{"formula": "monoclinic barium copper sulfide BaCuS3", "sg": "P21, no. 4", "xc": "r2SCANh", "calculated energy band gap [eV]": 0.00}
{"formula": "orthorhombic yttrium aluminum nitride YAl2N3", "sg": "Cmc21, no. 36", "xc": "HSE06", "calculated energy band gap [eV]": 3.38}
{"formula": "orthorhombic Cu2HgSiS4", "sg": "Pmn21, no. 31", "xc": "an optimally tuned hybrid with spin-orbit coupling", "calculated energy band gap [eV]": 1.86}
{"formula": "monoclinic zinc tantalum oxide Zn3Ta2O8", "sg": "C2/c, no. 15", "experimental value": "band gap 4.5 eV (powder, UV-Vis diffuse reflectance)", "xc": "HSE06", "calculated energy band gap [eV]": 5.46}
{"formula": "tetragonal HgCo(SeCN)4", "sg": "I-4, no. 82", "xc": "HSE06", "calculated energy band gap [eV]": 3.07}
{"formula": "cubic sodium calcium rhodium hydride NaCaRhH6", "sg": "F-43m, no. 216", "xc": "r2SCAN", "calculated energy band gap [eV]": 3.49}
{"formula": "Mg4ZrTi5O16", "sg": "Cm", "xc": "r2SCANh", "calculated energy band gap [eV]": 4.07}
{"formula": "monoclinic barium calcium hafnium oxide Ba15CaHf16O48", "sg": "Cm, no. 8", "xc": "r2SCAN0", "calculated energy band gap [eV]": 6.36}
{"formula": "tetragonal strontium calcium cadmium oxide Sr4Ca11CdO16", "sg": "I4/mmm, no. 139", "xc": "r2SCAN0", "calculated energy band gap [eV]": 5.98}
{"formula": "rhombohedral platinum silicide PtSi64", "sg": "R-3m, no. 166", "xc": "r2SCANh", "calculated energy band gap [eV]": 0.91}
{"formula": "monoclinic strontium zinc oxide SrZn15O16", "sg": "Cm, no. 8", "xc": "B3LYP", "calculated energy band gap [eV]": 2.90}
{"formula": "rhombohedral intermetallic LiBa12Au7", "sg": "R-3, no. 148", "case": "no spin", "xc": "r2SCAN", "calculated energy band gap [eV]": 0.00}
{"formula": "orthorhombic holmium rhodium antimonide HoRhSb", "sg": "Pnma, no. 62", "xc": "r2SCAN", "remark": "4f levels left out", "calculated energy band gap [eV]": 0.00}
{"formula": "NaCuTe", "sg": "P4/nmm", "xc": "HSE06", "calculated energy band gap [eV]": 1.64}
{"formula": "HfBeTl", "sg": "Cmcm", "xc": "HSE06", "calculated energy band gap [eV]": 0.00}
{"formula": "Bi2Ti4O11", "sg": "C2/m", "experimental value": "Bi2Ti4O11 (monoclinic, C2/c): optical gap 3.24 eV (powder, UV-Vis diffuse reflectance)", "xc": "r2SCANh", "calculated energy band gap [eV]": 3.33}
{"formula": "orthorhombic magnesium cadmium telluride MgCd3Te4", "sg": "Amm2, no. 38", "xc": "HSE06", "calculated energy band gap [eV]": 1.91}
{"formula": "monoclinic strontium copper niobium oxide Sr23CuNb4O32", "sg": "Cm, no. 8", "xc": "HSE06", "calculated energy band gap [eV]": 1.08}
{"formula": "orthorhombic titanium tin oxide TiSnO4", "sg": "Cmmm, no. 65", "case": "no spin", "xc": "r2SCAN+U+rVV10", "calculated energy band gap [eV]": 2.37}
{"formula": "rhombohedral zirconium oxide Zr3O", "sg": "R32, no. 155", "xc": "r2SCAN", "calculated energy band gap [eV]": 0.00}
{"formula": "rhombohedral Ca3GeN3", "sg": "R-3, no. 148", "xc": "HSE06", "calculated energy band gap [eV]": 1.22}
{"formula": "monoclinic Cu2CdSiSe2S2", "sg": "C2, no. 5", "xc": "HSE06", "calculated energy band gap [eV]": 1.90}
{"formula": "realgar (As4S4)", "sg": "P21/c", "experimental value": "band gap 2.5 eV (realgar)", "xc": "evGW0", "calculated energy band gap [eV]": 2.82}
{"formula": "tetragonal Ag2BeSiSe4", "sg": "I-4, no. 82", "xc": "HSE06", "calculated energy band gap [eV]": 2.48}
{"formula": "cubic spinel ZnIn2O4", "xc": "evGW0", "calculated energy band gap [eV]": 3.50}
{"formula": "rhombohedral strontium hafnium oxide Sr2Hf7O16", "sg": "R-3, no. 148", "xc": "DD-r2SCANH with spin-orbit coupling", "calculated energy band gap [eV]": 7.11}
{"formula": "K2CrO4", "sg": "Pnma", "xc": "HSE06", "calculated energy band gap [eV]": 4.50}
{"formula": "orthorhombic zirconium zinc carbide Zr3ZnC", "sg": "Cmcm, no. 63", "xc": "r2SCAN", "calculated energy band gap [eV]": 0.00}
{"formula": "orthorhombic magnesium phosphide MgP2", "sg": "Pna21, no. 33", "xc": "GW (G₀W₀@r2SCAN)", "calculated energy band gap [eV]": 2.30}
{"formula": "La5In2Ge", "sg": "Pbam", "xc": "r2SCAN", "calculated energy band gap [eV]": 0.00}
{"formula": "orthorhombic cadmium phosphide Cd7P10", "sg": "Fdd2, no. 43", "xc": "HSE06", "calculated energy band gap [eV]": 1.76}
{"formula": "tetragonal magnesium zinc telluride Mg3ZnTe4", "sg": "I-42m, no. 121", "xc": "DD-RSH-CAM with spin-orbit coupling", "calculated energy band gap [eV]": 3.32}